Calculated properties

SCAN gives hawleyite (CdS) an atomic volume of 25.1 A^3/atom. Measurements on it find a volume of 24.81 Å³/atom (diffraction).

LDA predicts that Be5 Pd1 in F-43m has a bulk modulus of 163 GPa.

LDA predicts that GaAlP2 in P-4m2 has a m<sub>h</sub>* (harmonic average over directions) of 0.263 mₑ.

PBEsol gives B2 IrAl (at 2.5 GPa) an average v<sub>F</sub> of 4.678 10⁵ m/s, a Voigt–Reuss–Hill shear modulus of 105.0 GPa, an isotropic Young's modulus in the Voigt–Reuss–Hill (VRH) scheme of 277.8 GPa, an elastic constant C<sub>11</sub> of 347.7 GPa, an elastic constant C<sub>12</sub> of 217.6 GPa and an elastic constant C<sub>44</sub> of 144.8 GPa.